DFT results

With r2SCAN meta-GGA, we obtain for Bi2Ga2AlSb5 (R3m) (fixed In2Ga2AlSb5 cell) (remark: without LO-TO splitting) a maximum zone-center phonon frequency (no LO-TO splitting) of 317 cm-1.
Calculations on Ga3Al2As4Sb (R3m) with DFT (PBEsol) (remark: without LO-TO splitting) yield a maximum zone-center phonon frequency (no LO-TO splitting) of 367 cm-1.
With HSE12s, we obtain for FeCd2Ag (P4/mmm) (+3% biaxial strain in the (001) plane, other dimensions held) (remark: doubtful; without LO-TO splitting) a maximum zone-center phonon frequency (no LO-TO splitting) of 146 cm-1.
With HSE06 hybrid DFT, we obtain for AgCu5 (P4/mmm) (uniaxial strain ε = -0.75% along [110]) (remark: doubtful: the k-mesh, or the interpolation on it, may be too coarse; without LO-TO splitting) a maximum zone-center phonon frequency (no LO-TO splitting) of 224 cm-1.
Calculations on Ta7Mo (Cmmm) (biaxially strained by -2.4% in the (010) plane) with EAM (force field) (remark: without LO-TO splitting) yield a maximum zone-center phonon frequency (no LO-TO splitting) of 196 cm-1.
Calculations on Hf2ZrTi3N6 (C2/m) (uniaxial strain ε = +1.6% along [100]) with r2SCAN meta-GGA (remark: without LO-TO splitting) yield a maximum zone-center phonon frequency (no LO-TO splitting) of 553 cm-1.
With r2SCAN+D3(BJ)-ATM, we obtain for wurtzite GaP (biaxially strained by +1.5% in the (10-10) plane) (remark: without LO-TO splitting) a maximum zone-center phonon frequency (no LO-TO splitting) of 366 cm-1. Experimentally, unstrained GaP (F-43m) has a highest zone-centre phonon of 366 cm⁻¹ (300 K, infrared reflectivity).
Calculations on SrGa2Bi (P4/mmm) (on the lattice of SrSn2Bi) with HSE06 hybrid DFT (remark: without LO-TO splitting) yield a maximum zone-center phonon frequency (no LO-TO splitting) of 123 cm-1.
Calculations on MgTiCuIn (P4mm) with SG4 (remark: without LO-TO splitting) yield a maximum zone-center phonon frequency (no LO-TO splitting) of 242 cm-1.
With DFT (PBEsol), we obtain for HfTiGaC (P-3m1) (remark: without LO-TO splitting) a maximum zone-center phonon frequency (no LO-TO splitting) of 644 cm-1.
Calculations on Ge2Sn4SiC (Amm2) (uniaxial [100] strain of +1.6%, laterally clamped) with DFT (PBEsol) (remark: without LO-TO splitting) yield a maximum zone-center phonon frequency (no LO-TO splitting) of 489 cm-1.
Calculations on K3InI4 (I4/mmm) (uniaxial strain ε = +3% along [100]) with DFT (PBEsol) (remark: without LO-TO splitting) yield a maximum zone-center phonon frequency (no LO-TO splitting) of 114 cm-1.
Calculations on 8H-ZnS (P63mc) with DFT (PBEsol) (remark: without LO-TO splitting) yield a maximum zone-center phonon frequency (no LO-TO splitting) of 339 cm-1. Experimentally, ZnS (F-43m) has a highest zone-centre phonon of 277 cm⁻¹ (Raman scattering at room temperature).
With HSE06+D3, we obtain for TeBr3 (Cm) (P = 1 GPa) (remark: without LO-TO splitting) a maximum zone-center phonon frequency (no LO-TO splitting) of 239 cm-1.
With r2SCAN+D3(BJ), we obtain for 1T-VTe2 (-4.5% biaxial strain in (0001), no Poisson relaxation) (remark: without LO-TO splitting) a maximum zone-center phonon frequency (no LO-TO splitting) of 293 cm-1.
Calculations on HfMoSn2S8 (C2/m) (P = 1 GPa) with PET-OMat-S (machine-learned potential) (remark: without LO-TO splitting) yield a maximum zone-center phonon frequency (no LO-TO splitting) of 329 cm-1.